Computed values

Within revPBE, beta-NbRu (at the lattice parameters of HfRu) is found to have a computed bandgap energy of 0.0 eV.
In the lab, ZnO (hexagonal (C6v), P63mc) shows an electron mass of 0.28 m_e (single crystal). rock-salt ZnO [Fm-3m] was studied in WC, where its effective mass of electrons equals 0.18 m₀.
ordered Ga₀.₅In₀.₅As₀.₂₅Sb₀.₇₅ [Pm] was studied in r2SCAN, where its unit-cell parameter a equals 7.640 angstrom, its unit cell dimension b equals 4.409 angstrom, its lattice parameter c equals 7.646 angstrom, its ρ_calc equals 5.532 g/cc, its mean NN distance equals 2.610 angstrom and its conventional unit-cell parameter β equals 109.4 deg.
Within PBEsol, NiAs-type SnCu (uniaxial strain ε = -1.5% along [0001]) is found to have a density of states within about 0.2 eV of the Fermi energy of 0.323 states/eV per atom, a mean Fermi velocity ⟨v_F⟩ of 11.73 10⁵ m/s and an applied uniaxial stress (σ > 0 for tension) of -2.170 GPa.
Experimentally, GaAlO3 (alloy, R-3c) has a band gap of 6.45 eV (film, XPS energy-loss onset). GaAlO3 [Cm] (-3% biaxial strain in the (001) plane, other dimensions held) was studied in mBJ, where its computed bandgap energy equals 5.4 eV.
Within rev-vdW-DF2, PdAs₆H₁₂O₄ [C2/m] (remark: doubtful: two programs disagree under rev-vdW-DF2) is found to have an average volume per atom of 14 A^3/atom.
Within rev-vdW-DF2, Ge3Br2I4 [P-3m1] (+2% biaxial strain in the (0001) plane) is found to have a relative change in the (0001) interplanar spacing of -1.588 %.
Within PBE, TiIr₂Al₃ [P-3m1] is found to have an E_form of -0.5 eV per atom.
Ge4SSe2Te [Pm] (-1% uniaxial strain along [100]) was studied in rev-vdW-DF2, where its ΔE vs. the undeformed cell equals 0.209 meV atom⁻¹ and its applied uniaxial stress (σ > 0 for tension) equals -0.216 GPa.
Within r2SCAN, BaMnC₂O₆ [R-3c] is found to have a magnetization M of 0.5 μB per atom.
Within LDA, ordered W₀.₅Mo₀.₅S₀.₂₅Te₁.₇₅ [Pm] (uniaxial strain ε = -2% along [100]) is found to have a computed bandgap energy of 0.7 eV.
Mg5In2 [C2/m] (+3% biaxial strain in the (100) plane, other dimensions held) was studied in PBEsol (remark: doubtful), where its ΔE vs. the undeformed cell equals 11.86 meV atom⁻¹.
VPtTe₄ [P2/m] was studied in PBE+D3(BJ), where its density of states within about 0.2 eV of the Fermi energy equals 0.586 states/eV per atom, its spin polarisation in the vicinity of the Fermi level equals 45.51 % and its largest local magnetic moment (spin contribution) equals 1.612 μ_B.
antiperovskite Fe₃ZnC (biaxial ε_∥ = +0.8%, (001) plane) was studied in PBE, where its ρ_calc equals 7.420 g/cc, its mean NN distance equals 2.052 angstrom, its distance from carbon to the closest atom in its first coordination shell equals 1.884 angstrom, its maximum first-shell C–neighbour separation r_max equals 1.907 angstrom and its relative change in the (001) interplanar spacing equals -0.452 %.
HfZrNbN₃ [Imm2] was studied in rev-vdW-DF2, where its average volume per atom equals 11 A^3/atom.
Within AM05, InAl₅Sb₆ [P31m] is found to have a directional harmonic mean hole mass ⟨1/m_h*⟩⁻¹ of 0.178 m₀.
Experimentally, PtPb (P63/mmc) has a = 4.26, c = 5.47 Å (B8_1). PtPb [P6₃/mmc] was studied in r2SCAN, where its ρ_calc equals 14.91 g/cc, its mean NN distance equals 2.808 angstrom, its unit-cell parameter a equals 4.327 angstrom, its lattice parameter c equals 5.524 angstrom and its average nearest-neighbor distance at the 6-coordinate Pb site equals 2.855 angstrom.
Within PBE, Ca₃TiCBi₂ [P-6m2] is found to have an average volume per atom of 26 A^3/atom.
Experiment gives unstrained Na2MoO4 (Fd-3m) a refractive index of 1.714. Na2MoO4 [Fd-3m] (+1% uniaxial strain along [001], other dimensions held) was studied in r2SCAN, where its lowest ω_opt(Γ) (< 0 if imaginary) equals 116.7 cm⁻¹, its orientationally averaged electronic relative permittivity ε_r,∞ equals 2.794, its directionally averaged long-wavelength refractive index equals 1.672 and its birefringence Δn (n_e − n_o) equals 0.004.
Within PBEsol, zinc-blende SiGe [F-43m] (at 4 GPa) is found to have an average volume per atom of 20 A^3/atom.
Ba₄HfSnO₈ [C2/m] was studied in WC (remark: doubtful), where its directional harmonic mean hole mass ⟨1/m_h*⟩⁻¹ equals 1.732 m₀.
Within PBEsol, RbMg₂AsSe [I-4m2] (biaxial ε_∥ = -1%, (001) plane) is found to have a unit-cell parameter a of 4.621 angstrom, a lattice parameter c of 14.66 angstrom, a ρ_calc of 3.055 g/cc, a mean NN distance of 2.662 angstrom, a distance from rubidium to the closest atom in its first coordination shell of 3.267 angstrom and a maximum first-shell Rb–neighbour separation r_max of 3.267 angstrom.
Mo₇RuN₈ [P-3m1] (biaxial ε_∥ = -0.5%, (0001) plane) was studied in PBEsol, where its relative change in the (0001) interplanar spacing equals 0.290 %.
InAlO₃ [R3m] was studied in SevenNet-0+D3(BJ) (machine-learned potential), where its E_form equals -2.4 eV per atom.